- Ag2TeI4 (I4/m, no. 87), (100) surface plane, 12.0 Å slab: DFT (PBEsol) CBM depth below vacuum 5.05 eV
- Ca4MgAu (F-43m, no. 216), Li_{Mg} center, substituted fraction x = 1/4: HSE06 hybrid DFT DOS near E_F (about ±0.4 eV) 0.710 states/eV per atom
- La5B2N4O2 (P-1, no. 2), V_{O}^{0} center, 26-atom cell, μ_i = μ_i(pure element): OFR2 (remark: doubtful: it includes the strain energy of another functional's geometry) ΔE_f 6.35 eV
- Ge (P43212), (100) surface, 14.8 Å film, hydrogen-capped: DFT (PBEsol) excess energy per unit surface area vs. the bulk and free H2 molecules 0.503 J m⁻²
- BaAgF6 (R-3m, no. 166), (11-20) surface plane, 7.5 Å slab: v2-sregTM workfunction 7.66 eV
- SrAg2Al5 (Immm, no. 71), V_{Al}^{0} center (2-fold site), simulation box of 32 atoms: HSE06 hybrid DFT DOS near E_F (about ±0.4 eV) 0.259 states/eV per atom
- Ge5Si4C (R3m, no. 160), (11-20) surface plane, 7.6 Å slab: r2SCAN meta-GGA surface energy σ 0.99 J m⁻²
- RuCo2Cu (I-4m2), (100) surface, 7.0 Å film: HSE06 hybrid DFT DOS near E_F (about ±0.2 eV) 0.336 states/eV per atom, spin polarization near E_F -41.51 %, largest on-site spin moment 2.323 Bohr magnetons
- In6N3PAs2 (P31m), (10-10) surface, 17.3 Å film: r2SCAN+D4 surface energy σ 0.23 J m⁻²
- MnP-type nickel monosilicide (Pnma, no. 62): HSE06 hybrid DFT (remark: doubtful: it includes the strain energy of another functional's geometry) formation enthalpy -0.53 eV per atom [expt.: formation enthalpy -85.3 kJ/mol (298 K)]
- TaCuGa2 (P4/mmm, no. 123), Mo_{Ta} center, substituted fraction x = 1/8: r2SCAN+SOC DOS near E_F (about ±0.4 eV) 0.251 states/eV per atom
- Sr4Sn2Bi5 (P-1), neutral Bi vacancy (site 3 of 3), 33-atom cell, from the pure elements: DFT-LDA (remark: doubtful: it includes the strain energy of another functional's geometry) ΔE_f 1.01 eV
- NbRhP (Pnma, no. 62), V_{P}^{0} center, 24-atom cell, μ_i = μ_i(pure element): DFT (PBEsol) ΔE_f 3.28 eV
- 3R-CuCNS, Nb_{Cu} center, substituted fraction x = 1/8: HSE06 hybrid DFT computed largest energy gap near the Fermi level 1.488 eV, computed energy of the lowest unoccupied state relative to the highest occupied state 1.313 eV [expt.: undoped CuCNS (beta, hexagonal (rhombohedral), R3m): band gap 3.6 eV (powder, UV-visible absorption)]
- TiWCu (P4/nmm, no. 129), (100) surface plane, 6.3 Å slab: HSE06 hybrid DFT workfunction 3.90 eV
- gallium sesquioxide (Ga2O3) (Pbcn, no. 60), (010) surface plane, 10.0 Å slab: TM CBM depth below vacuum 5.50 eV [expt.: Ga2O3 (C2/m): electron affinity 4 eV]
- Li2PtAl (F-43m): HSE12s computed band gap E_g 0.00 eV
- rubidium calcium trichloride (RbCaCl3) (P4/mbm, no. 127), (101) surface plane, 6.5 Å slab: DFT-LDA CBM depth below vacuum 1.75 eV
- La3RhAl3Ge2 (P-62m, no. 189): r2SCAN meta-GGA formation enthalpy -0.85 eV per atom
- RaPo (Fm-3m, no. 225), (110) surface plane, 12.9 Å slab: r2SCAN meta-GGA surface energy σ 0.50 J m⁻²
- gamma-zirconium monohydride, (101) surface plane, 8.1 Å slab: WC (remark: doubtful: it includes the strain energy of another functional's geometry) surface energy σ 1.68 J m⁻²
- CaAgF4 (I4/mcm, no. 140), Br_{F} center, substituted fraction x = 1/16: r2SCAN meta-GGA (remark: doubtful: the average over energy may be far from the value at the Fermi level itself, and can even change the other way) DOS near E_F (about ±0.4 eV) 0.426 states/eV per atom
- Pb2GeBr6 (P-31m): rev-vdW-DF2 m_e* 0.38 m_0
- Ti5Se4 (I4/m, no. 87), Si_{Ti} center (12-fold site), substituted fraction x = 1/15: DFT (PBEsol) DOS near E_F (about ±0.4 eV) 0.669 states/eV per atom